Calculated properties

Within GGA-PBEsol, Sr3Pb3Nb4S16 in C2/m is found to have a mean first-shell distance at the Sr site of 3.317 Å.
Within r²SCAN, Hf2CSi in Pmmn (at 6 GPa) is found to have a DOS within ~0.2 eV of EF of 0.206 states/eV per atom.
A sheet of MgSn2O3 (+4% uniaxial strain along a shortest lattice vector, other dimensions held) was studied in r²SCAN, where its VBM depth below vacuum equals 5.09 eV.
A two-dimensional structure of ScSbSe₂Te (isotropic in-plane strain of +1%) was studied in TPSS (remark: doubtful), where its CBM depth below vacuum equals 4.22 eV.
CsPbI₃ in Pm3̄m (lattice fixed to that of CsPbBr₃) was studied in GW (G0W0 from PBE), where its computed bandgap equals 1.12 eV.
Lu2Sc2Si3 in P-6m2 (at 2 GPa) was studied in WC, where its DOS within ~0.2 eV of EF equals 0.679 states/eV per atom.
A sheet of PdNb2S6 (+2% biaxial strain in its plane) was studied in GGA-PBEsol, where its DOS within ~0.2 eV of EF equals 0.149 states/eV per atom, its elastic strain energy equals 8.538 meV per atom and its avg. in-plane σ2D (tension > 0) equals 2.192 N/m.
SnGe₃Se₃Te in Pm (-0.75% [010] uniaxial strain) was studied in DFT-LDA, where its hole effective mass mh* harmonically averaged over directions equals 0.385 m_e.
HfTi₄Nb₂N₇ in R3m was studied in MACE-MPA-0 (machine-learned potential), where its lowest optical phonon frequency at Γ (imaginary shown as negative) equals 69.47 cm^-1.
GeSi4C5 in R3m (+3% biaxial strain in the (0001) plane, other dimensions held) was studied in GFN1-xTB (tight binding), where its electron effective mass equals 0.50 m_e.
CaSnO₂ in P4mm was studied in PET-OMat-S (machine-learned potential), where its VRH shear modulus G equals 11.48 GPa, its Hill Young's modulus EH equals 29.80 GPa, its C11 equals 66.47 GPa, its C12 equals 43.17 GPa, its C13 equals 6.45 GPa and its C33 equals 23.91 GPa.
CsKMnF6 in F-43m (on the lattice of CsRbMnF6) was studied in PBEsol+U, where its highest spin magnetic moment among all atomic sites equals 2.526 Bohr magnetons.
Within DFT-LDA, Al5P3As2 in R3m (remark: doubtful: it includes the strain energy of another functional's geometry) is found to have a formation energy from the elements of -0.53 eV atom⁻¹.
Within r²SCAN, Sr₂ScNbO₆ in P4/mmm (remark: doubtful) is found to have an electron effective mass of 0.46 m_e.
In experiments on SiO2 (P42/mnm) at ambient pressure, the optical gap is 8.75 eV (single crystal, 290 K, optical absorption threshold). Within GW (G0W0 from PBE), SiO2 in I41/amd (at 1.5 GPa) is found to have a computed lowest direct bandgap of 9.500 eV.
In experiments on unstrained SiC (hexagonal, P63mc), the band gap is 3.26 eV. 10H-SiC in P3m1 (+2% [11̄00] uniaxial strain) was studied in GLLB-SC, where its computed bandgap equals 3.18 eV.
When unstrained Ni3Sn4 (C2/m) is measured, the volume is 17.86 Å³/atom (diffraction). Within GGA-PBE, Ni3Sn4 in C2/m (+0.5% uniaxial strain along [010]) is found to have a V/N of 18.4 Å3/atom.
Within revPBE+D3(BJ), NaTlO₂ in R3̄m is found to have a V/N of 13.6 Å3/atom.
AlScGaN₃ in P3m1 was studied in PET-OMat-S (machine-learned potential), where its compression modulus equals 214 GPa.
Within MACE-MPA-0 (machine-learned potential), a two-dimensional structure of W₂SSe₃ is found to have a formation energy from the elements of -0.64 eV atom⁻¹.
CaY in Pm-3m (-3% uniaxial strain along [110]) was studied in GGA-PBE, where its DOS within ~0.2 eV of EF equals 1.712 states/eV per atom, its average vF equals 2.275 10⁵ m/s, its elastic strain energy equals 2.303 meV per atom and its uniaxial normal stress (compression negative) equals -0.731 GPa.
PdPtTe2 in R3m was studied in DFT-LDA, where its DOS within ~0.2 eV of EF equals 0.482 states/eV per atom and its average vF equals 7.949 10⁵ m/s.
Cs₂AgSbBr₆ in Fm3̄m (lattice fixed to that of Cs₂AgSbI₆) was studied in r²SCAN, where its hole effective mass mh* harmonically averaged over directions equals 0.607 m_e.
LiAgBi₂O₆ in R32 was studied in MACE-MPA-0 (machine-learned potential), where its compression modulus equals 93 GPa.
Within GGA-PBEsol, Sr2TiRuO6 in P4/mmm (-2.25% biaxial strain in the (001) plane, other dimensions held) is found to have a mean nearest-neighbor separation of 2.063 Å, a shortest bond length from O to its first coordination sphere of 1.898 Å and a first-shell O bond distance (max.) of 1.986 Å.
Within GGA-PBEsol, Sc₂InGaO₆ in R3 (ordered R3 structure with 12% unlike-atom pairs) (remark: doubtful: it includes the strain energy of another functional's geometry) is found to have a formation energy from the elements of -2.71 eV atom⁻¹.
Within PBE+rVV10L, ScCu₂ in I4/mmm (biaxially strained by +1.6% in the (001) plane) is found to have a V/N of 15.4 Å3/atom.
Within rev-vdW-DF2, RuRh in P2/m (biaxially strained by +0.75% in the (010) plane) (remark: doubtful: it includes the strain energy of another functional's geometry) is found to have an elastic strain energy of 6.851 meV per atom.
Sc2InAlN4 in P4/mmm (-1.5% uniaxial strain along [001], other dimensions held) was studied in GGA-PBEsol, where its mean nearest-neighbor separation equals 2.088 Å, its shortest bond length from In to its first coordination sphere equals 2.223 Å and its first-shell In bond distance (max.) equals 2.376 Å.
Co₃NiSi₈ in C2/m (+1% axial strain along [010] at fixed cross-section) was studied in PET-OMAD-S (machine-learned potential), where its elastic strain energy equals 1.185 meV per atom and its uniaxial normal stress (compression negative) equals 3.008 GPa.
Sr₂Ga₃Al₅ in P2 (-1.2% [001] uniaxial strain) was studied in GGA-PBEsol, where its a-axis length equals 6.206 Å, its cell parameter along the b axis equals 6.252 Å, its c lattice constant equals 6.230 Å, its theoretical density equals 4.057 g cm⁻³, its mean nearest-neighbor separation equals 2.733 Å and its shortest bond length from Ga to its first coordination sphere equals 2.509 Å.
Sr₂BiTaO₆ in P2₁/c was studied in MACE-MPA-0+D3(BJ) (machine-learned potential), where its lowest optical phonon frequency at Γ (imaginary shown as negative) equals -148.7 cm^-1.